Formula  Symmetry  System  Method  Remark  Result  measured
GaBN2  R3m  -  PET-OMAD-S (machine-learned potential)  -  lowest zone-center optical phonon frequency (negative if imaginary) 262.2 1/cm  -
C9H10P2  P21  -  PET-OMat-S+D3(BJ) (machine-learned potential)  doubtful: it relaxed to a cell whose proportions differ from the given one's by over 8%  lowest zone-center optical phonon frequency (negative if imaginary) 19.96 1/cm  -
Al8P5As3  Pm  -  MACE-MPA-0 (machine-learned potential)  -  lowest zone-center optical phonon frequency (negative if imaginary) 87.46 1/cm  -
L21 InNi2U  -  under biaxial strain of +1.2% in the (001) plane  DFT-r2SCAN  -  lowest zone-center optical phonon frequency (negative if imaginary) -60.57 1/cm  -
Ru2Mn2Ti2ZrHf  P-4m2  -  SevenNet-l3i5 (machine-learned potential)  -  lowest zone-center optical phonon frequency (negative if imaginary) 77.66 1/cm  -
Ga2Sr3O6  R-3c  -  MACE-MPA-0 (machine-learned potential)  -  lowest zone-center optical phonon frequency (negative if imaginary) 60.64 1/cm  -
Co2LaGe2  I4/mmm  -  DFT-PBEsol  -  lowest zone-center optical phonon frequency (negative if imaginary) 130.9 1/cm  -
CdRhIrTi  F-43m  -  DFT-PBEsol  -  lowest zone-center optical phonon frequency (negative if imaginary) 162.9 1/cm  -
Sb2TeO6  Aea2  -  MACE-MPA-0+D3(BJ) (machine-learned potential)  -  lowest zone-center optical phonon frequency (negative if imaginary) -61.46 1/cm  -
AlCd7  Fm-3m  -  DFT-PBEsol  -  lowest zone-center optical phonon frequency (negative if imaginary) 47.54 1/cm  -
rutile germanium(IV) oxide  -  uniaxial strain ε = +0.5% along [100]  DFT-PBEsol  -  lowest zone-center optical phonon frequency (negative if imaginary) 151.9 1/cm; average high-frequency dielectric constant 4.409; long-wavelength index of refraction (isotropic average) 2.100  unstrained GeO2 (P42/mnm): electronic permittivity = 4.4 (along c); unstrained GeO2 (tetragonal, rutile, P42/mnm): refractive index = 2.05
LiSrSb  P63/mmc  -  WC  -  lowest zone-center optical phonon frequency (negative if imaginary) 64.74 1/cm  -
Al3In4As4P3  R3m  -  PET-OMAD-S (machine-learned potential)  -  lowest zone-center optical phonon frequency (negative if imaginary) 29.18 1/cm  -
Zn3Ni4Fe  P4/mmm  -  DFT-PBEsol  -  lowest zone-center optical phonon frequency (negative if imaginary) 88.94 1/cm  -
Al2YInN4  P3m1  under biaxial strain of +1.5% in the (0001) plane  DFT-PBEsol  -  lowest zone-center optical phonon frequency (negative if imaginary) 59.12 1/cm; average high-frequency dielectric constant 6.400; long-wavelength index of refraction (isotropic average) 2.530  -
NiCo4RhPt2  P4/mmm  -  DFT-PBEsol  -  lowest zone-center optical phonon frequency (negative if imaginary) 96.10 1/cm  -
GaCuPd2  P4/mmm  under biaxial strain of +1.6% in the (001) plane  PET-OMat-S (machine-learned potential)  -  lowest zone-center optical phonon frequency (negative if imaginary) 97.40 1/cm  -
PtCoFeV  Pmmm  -  PET-OMat-S (machine-learned potential)  -  lowest zone-center optical phonon frequency (negative if imaginary) 116.6 1/cm  -
Sc2YSiC  P4/mmm  -  DFT-HSE06  -  lowest zone-center optical phonon frequency (negative if imaginary) 47.74 1/cm  -
SnHfSe4  P-3m1  -  optB88-vdW  -  lowest zone-center optical phonon frequency (negative if imaginary) 18.74 1/cm  -
Cr2MgSrO8  I-4m2  -  DFT-PBEsol  -  lowest zone-center optical phonon frequency (negative if imaginary) -111.2 1/cm  -
SnPbGePAs  P1  -  DFT-PBEsol  doubtful: it relaxed to a cell whose proportions differ from the given one's by over 8%  lowest zone-center optical phonon frequency (negative if imaginary) 56.49 1/cm  -
Ti2Hg3Rb2S8  P-1  -  PET-MAD-S 1.6 (machine-learned potential)  -  lowest zone-center optical phonon frequency (negative if imaginary) 22.91 1/cm  -
C3S (Ca3SiO5)  I4/mcm  -  MACE-MPA-0 (machine-learned potential)  -  lowest zone-center optical phonon frequency (negative if imaginary) -86.70 1/cm  -